GGA-PBEsol run on MnS2 (manganese disulfide) (space group Pnma) finished: volume = 15.6 Å³/atom; vs expt.: MnS2 (Pa-3): volume = 18.76 Å³/atom (diffraction)
GGA-PBEsol run on MnPt (space group P4/mmm) finished: volume = 14.0 Å³/atom; vs expt.: volume = 14.66 Å³/atom (diffraction)
PET-MAD-S 1.6 (machine-learned potential) run on CdHgSe2 (space group P3m1), -1% biaxial strain in the (0001) plane finished: volume = 29.0 Å³/atom
GGA-PBE run on KRbSeBr6 (space group I-4m2) finished: volume = 34.7 Å³/atom
GGA-PBEsol run on BeZn3O4 (space group P3m1) finished: volume = 10.6 Å³/atom
r2SCAN meta-GGA run on BaCdBiF (space group P4/nmm), -1% uniaxial strain along [001] finished: volume = 26.8 Å³/atom
GGA-PBE run on LaB2C2 (space group P4/mbm) finished: volume = 11.6 Å³/atom; vs expt.: volume = 11.55 Å³/atom (diffraction)
DFT-LDA run on corundum-type indium oxide (space group R-3c) finished: volume = 12.6 Å³/atom; vs expt.: volume = 12.61 Å³/atom (diffraction)
MACE-MPA-0+D3(BJ) (machine-learned potential) run on HfZr3O8 (space group Immm) finished: volume = 13.0 Å³/atom
GGA-PBE run on zinc blende gallium nitride, at 6 GPa finished: volume = 11.5 Å³/atom; vs expt.: GaN (P63mc) at ambient pressure: volume = 11.52 Å³/atom (diffraction)
PBE+D3 run on cesium tin(IV) iodide double perovskite, +0.5% biaxial strain in the (110) plane finished: volume = 47.7 Å³/atom; vs expt.: unstrained Cs2SnI6 (Fm-3m): volume = 43.67 Å³/atom (293 K, diffraction)
GFN1-xTB (tight binding) run on Ga2AlAs3 (space group Cc) finished: volume = 23.2 Å³/atom